Calculations on LaLi$_{2}$NaP$_{2}$(11$\bar{2}$0) surface (P$\bar{3}$m1) (6.4 Å film) with HSE12 yield a calculated band gap of 1.61 eV.

With PBEsol, we obtain for a neutral magnesium-on-niobium antisite (6-fold site) in Mg$_{2}$Nb$_{2}$O$_{7}$ (P$\bar{1}$) (44-atom cell) a calculated gap between filled and empty levels of 0.051 eV.

With r2SCAN+D3(BJ)+SOC, we obtain for a neutral zinc monovacancy (next to 2 S and 2 Se) in SSe$_{2}$TeZn$_{4}$ (Amm2) (32-atom cell, from the pure elements) a formation energy of 2.98 eV.

Calculations on HfN$_{2}$TiZr$_{4}$ (C2/m) with SevenNet-l3i5 (machine-learned potential) yield a volume of 17.5 Å³ per atom.

Calculations on GeS$_{2}$SnTe$_{2}$ (C2) with PBEsol yield an electron effective mass of 0.28 electron masses.

Calculations on Co$_{3}$CuS$_{8}$ (R$\bar{3}$) with r2SCAN yield a density of states within about 0.4 eV of the Fermi level of 0.540 states/eV per atom.

Calculations on Fe2Ir5Rh5 (P-1) with PBEsol (remark: not the ground state) yield a density of states within about 0.4 eV of the Fermi level of 1.147 states/eV per atom, a spin polarisation near the Fermi level of 4.23 % and a largest spin moment on one atom of 2.417 μB.

With optB88-vdW, we obtain for a neutral selenium monovacancy (next to 4 Mg) in Mg$_{2}$SSe$_{4}$Zn$_{3}$ (R3m) (40-atom cell, from the pure elements) (remark: doubtful: it includes the strain energy of another functional's geometry) a formation energy of 3.79 eV.

With PBEsol, we obtain for a neutral Ca-on-Sn antisite in Ca3Sn (P63/mmc) (24-atom cell, Sn-rich) a formation energy of 4.39 eV.

Calculations on the (10-10) surface of V2W7 (P-3m1) (7.6 Å film) with r2SCAN yield a mean distance to the nearest neighbour of 2.552 Å, a distance between the film's outermost nuclei of 6.108 Å and a shortest distance between two atoms of 2.455 Å.

With r2SCAN, we obtain for a substitutional tungsten dopant in face-centered cubic Pd (1 in 27) a lattice constant a of 3.906 Å, a mean distance from the doped site to its 12 nearest neighbours of 2.714 Å and a change in volume per atom of -0.040 %.

With PBEsol, we obtain for Li2CdSiTe4 (I-42m) a calculated band gap of 1.27 eV.

Calculations on a strontium atom occupying a calcium lattice site in BCaNPd (P4/nmm) (1 in 16) with r2SCAN+SOC yield a calculated gap between filled and empty levels of 0.000 eV.

With PBEsol, we obtain for a neutral Cr-on-Au antisite (site 2 of 3) in CrAu3 (I4/mmm) (32-atom cell, Cr-rich) a formation energy of 0.95 eV.

Calculations on ordered Ba$_{0.75}$Ca$_{0.25}$(110) surface (P4/mmm) (6.8 Å film) with r2SCAN yield a surface energy of 0.34 J/m².

With LDA, we obtain for cubic perovskite KO$_{3}$Ta a shear modulus (Hill average) of 139.3 GPa, a Young's modulus (Hill average) of 346.1 GPa, an elastic constant C11 of 507.5 GPa, an elastic constant C12 of 82.28 GPa, an elastic constant C44 of 104.3 GPa and a Poisson's ratio (Hill average) of 0.242. Measurements on it find a shear modulus of 124 GPa, a Young's modulus of 316 GPa, a C11 of 431 GPa (cubic, single crystal, 298 K), a C12 of 103 GPa (cubic, single crystal, 298 K), a C44 of 109 GPa (at room temperature) and a Poisson's ratio of 0.27.

With PBEsol+DMFT, we obtain for Ba$_{3}$LaO$_{9}$Ru$_{2}$ (P6$_{3}$/mmc) a largest lasting moment of a d shell in the paramagnet of 1.797 μB and a largest instantaneous moment of a d shell of 2.240 μB.

With HSE06, we obtain for a neutral aluminum monovacancy in AlTaW$_{6}$ (P4/mmm) (32-atom cell) a density of states within about 0.4 eV of the Fermi level of 0.540 states/eV per atom.

Calculations on Ni$_{3}$O$_{8}$Zn$_{2}$ (C2/m) with HSE06 yield a calculated widest gap near the Fermi level of 2.212 eV and a calculated gap between filled and empty levels of 2.212 eV.

Calculations on Br$_{6}$CdCsY (P312) with LDA yield a calculated widest gap near the Fermi level of 3.133 eV and a calculated gap between filled and empty levels of 3.133 eV.

Calculations on CaGa$_{3}$Ru$_{2}$(110) surface (Cmcm) (6.0 Å film) with PET-OMAD-S (machine-learned potential) yield a surface energy of 1.37 J/m².

Calculations on GaZr$_{2}$(10$\bar{1}$0) surface (P6$_{3}$/mmc) (12.5 Å film) with r2SCAN+rVV10 yield a surface energy of 2.23 J/m².

Calculations on a neutral Te-on-Se antisite (site 2 of 2) in Cd4Se3Te (P-4m2) (32-atom cell) with r2SCAN+D3(BJ)-ATM yield a calculated widest gap near the Fermi level of 0.972 eV and a calculated gap between filled and empty levels of 0.972 eV.

Calculations on CrIr$_{5}$(110) surface (P4/mmm) (3.8 Å film) with optB88-vdW yield a work function of 5.31 eV.